Simulation summary

compound & space group & system & expt. & method & result \\
\hline
K2TaSbO6 & Fm-3m & - & - & MACE-MPA-0 (machine-learned potential) & average volume per atom 13.0 Å³/atom \\
WPt & Pmma & - & - & EAM (force field) & average volume per atom 16.8 Å³/atom \\
zinc-blende ZnO & - & - & band gap = 3.27 eV (zinc blende) & DFT (LDA) & calculated direct band gap 0.610 eV \\
BiSbS3 & - & isolated sheet & - & PET-OMAD-S (machine-learned potential) & average in-plane Young's modulus Y2D 54.05 N/m \\
GeSiO4 & P21 & +3% uniaxial strain along [100] & - & DFT-PBE & average electron effective mass 0.59 m_0 \\
CoNiPI & P3m1 & - & - & DFT-PBE & Fermi-surface average of vF 2.821 10⁵ m/s \\
VMoS2Se2 & P3m1 & (0001) in-plane biaxial strain of +1.5% & - & optB88-vdW & magnetic moment 0.13 μ_B/atom \\
CsPbI3 & I4/mcm & +2.4% uniaxial strain along [100] & - & rSCAN & average electron effective mass 0.19 m_0 \\
Hg3ZnCdSeTe4 & Cm & (010) in-plane biaxial strain of +2.4% & - & DFT (r2SCAN) & E(ε) − E(0) 8.284 meV/atom; mean biaxial stress (tension positive) 1.688 GPa \\
CoNi2Cu & R3m & - & - & EAM (force field) & C44 63.97 GPa; Hill-averaged Poisson ratio 0.300; longitudinal sound velocity vl (polycrystalline) 5.414 km/s; shear sound speed (polycrystalline) 2.892 km/s; θD from elastic constants 430.3 K \\
Mg2MoN2F & P-6m2 & - & - & DFT-PBE & average volume per atom 11.6 Å³/atom \\
RhCo3 & Cmmm & - & - & DFT-PBE & E_f 0.06 eV/atom \\
Sn3Ge3N8 & P-6 & ε_[1-100] = +2%, uniaxial & - & DFT-PBEsol & average volume per atom 14.3 Å³/atom \\
Ba2ZrTiO6 & Fm-3m & - & Ba2ZrTiO6 (alloy, Pm-3m): band gap = 3.3 eV (diffuse reflectance) & DFT-PBE & calculated band gap 2.38 eV \\
NaYSe2 & R-3m & - & - & DFT-PBEsol & average volume per atom 24.9 Å³/atom \\
MnPtGa & P6_3/mmc & (0001) in-plane biaxial strain of -2.4% & - & DFT (LDA) & DOS within ~0.2 eV of EF 0.534 states/eV per atom; DOS spin polarization near EF -39.12 %; maximum local spin moment 2.903 Bohr magnetons; E(ε) − E(0) 22.52 meV/atom; mean biaxial stress (tension positive) -11.62 GPa \\